DFT results

r2SCAN run on Pb7S3Se3Te (space group P1), Bi substituting for Pb (site 2 of 7), 1 in 14 finished: a = 4.370 Å, unit-cell edge length b = 9.700 Å, lattice constant c = 10.65 Å, mean dopant-site bond length (CN = 6) = 2.965 Å, relative change in mean atomic volume = -0.065 %
r2SCAN run on CsCl-type CsAu (space group No. 221), copper substituting for gold (Cu(Au)), 1 in 16 finished: a = 4.280 Å, mean dopant-site bond length (CN = 8) = 3.723 Å, relative change in mean atomic volume = 0.068 %
r2SCAN run on Ti₂MoPd intermetallic (space group No. 123), rhenium substituting for molybdenum (Re(Mo)), 1 in 8 finished: a = 3.163 Å, lattice constant c = 6.231 Å, mean dopant-site bond length (CN = 8) = 2.676 Å, relative change in mean atomic volume = -0.306 %
r2SCAN run on TiAl2 (space group Cmmm), V substituting for Ti, 1 in 12 finished: a = 3.907 Å, unit-cell edge length b = 12.07 Å, lattice constant c = 3.969 Å, mean dopant-site bond length (CN = 12) = 2.794 Å, relative change in mean atomic volume = -0.753 %
r2SCAN run on Hf₂AgCu intermetallic (space group No. 99) finished: a = 3.340 Å, lattice constant c = 6.463 Å
PBEsol run on AgGa₂Se₄ (silver gallium selenide) (space group No. 82) finished: a = 5.561 Å, lattice constant c = 10.87 Å
r2SCAN run on RhSbSe₄, 2D form finished: a = 3.743 Å, unit-cell edge length b = 6.472 Å, thickness t measured between outermost atomic centres = 3.003 Å
r2SCAN run on BaAu₂SiS₃Se (space group No. 1) finished: a = 6.360 Å, unit-cell edge length b = 6.440 Å, lattice constant c = 6.508 Å
PBEsol run on BaSnTi2O6 (space group P4mm), N substituting for O (site 4 of 4), 1 in 24 finished: a = 3.838 Å, lattice constant c = 8.778 Å, mean dopant–nearest-neighbour distance = 1.837 Å, relative change in mean atomic volume = 1.611 %
r2SCAN run on Mg₃Hf₂TiN₆ (magnesium hafnium titanium nitride) (space group No. 12) finished: a = 13.60 Å, unit-cell edge length b = 3.129 Å, lattice constant c = 6.229 Å
r²SCAN+D3(BJ) run on HfSnTe₄ (hafnium tin telluride) (space group No. 156), lead substituting for tin (Pb(Sn)), 1 in 4 finished: a = 4.048 Å, lattice constant c = 13.73 Å, mean dopant-site bond length (CN = 6) = 3.035 Å, relative change in mean atomic volume = 0.894 %
PBEsol run on RuCo₂Ni intermetallic (space group No. 25) finished: a = 2.514 Å, unit-cell edge length b = 4.050 Å, lattice constant c = 4.399 Å
PBEsol run on A-type Gd₂O₃ finished: a = 3.702 Å, lattice constant c = 5.835 Å
r2SCAN run on Ba2LaAg5S6 (space group C2/m), Te substituting for S (next to 5 Ag), 1 in 12 finished: a = 14.19 Å, unit-cell edge length b = 4.281 Å, lattice constant c = 11.35 Å, mean dopant-site bond length (CN = 5) = 2.838 Å, relative change in mean atomic volume = 2.603 %
r2SCAN run on IrPtCuAl intermetallic (space group No. 216), palladium substituting for platinum (Pd(Pt)), 1 in 8 finished: a = 5.984 Å, mean dopant-site bond length (CN = 8) = 2.583 Å, relative change in mean atomic volume = -0.066 %
r2SCAN run on LaPdZn₂Si (lanthanum palladium zinc silicide) (space group No. 44), indium substituting for silicon (In(Si)), 20% In finished: a = 4.334 Å, unit-cell edge length b = 4.395 Å, lattice constant c = 10.14 Å, mean dopant-site bond length (CN = 5) = 2.723 Å, relative change in mean atomic volume = 2.655 %
r²SCAN+D3(BJ) run on Ga8Te3Se3S2 (space group Cm), Cd substituting for Ga (site 4 of 8), 1 in 16 finished: a = 33.00 Å, unit-cell edge length b = 3.878 Å, lattice constant c = 6.673 Å, mean dopant-site bond length (CN = 4) = 2.569 Å, relative change in mean atomic volume = 0.005 %
r2SCAN run on hexagonal CdTe finished: a = 4.632 Å, lattice constant c = 7.594 Å [experimental value: a = 4.57, c = 7.47 Å]
HSE06 run on grossite CaAl₄O₇, nickel substituting for aluminum (Ni(Al)) (site 2 of 2), 1 in 16 finished: a = 12.89 Å, unit-cell edge length b = 8.893 Å, lattice constant c = 5.457 Å, mean dopant-site bond length (CN = 4) = 1.835 Å, relative change in mean atomic volume = 0.464 %
r2SCAN run on Y₂AuZn intermetallic (space group No. 123) finished: a = 3.591 Å, lattice constant c = 7.057 Å
r2SCAN run on Pd6Au2Ag (space group C2/m) finished: a = 8.948 Å, unit-cell edge length b = 3.935 Å, lattice constant c = 8.462 Å
r²SCAN+rVV10 run on MoI₃ (molybdenum iodide) (space group No. 59), selenium substituting for iodine (Se(I)) (site 2 of 4), 1 in 24 finished: a = 6.501 Å, unit-cell edge length b = 12.31 Å, lattice constant c = 7.116 Å, mean dopant-site bond length (CN = 2) = 2.451 Å, relative change in mean atomic volume = -0.935 %
r2SCAN run on TiVAl2 (space group I4/mmm) finished: a = 3.873 Å, lattice constant c = 8.008 Å
PBEsol run on UCuSb (uranium copper antimonide) (space group No. 194), yttrium substituting for uranium (Y(U)), 1 in 12 finished: a = 4.836 Å, lattice constant c = 5.707 Å, mean dopant-site bond length (CN = 14) = 3.127 Å, relative change in mean atomic volume = 0.590 %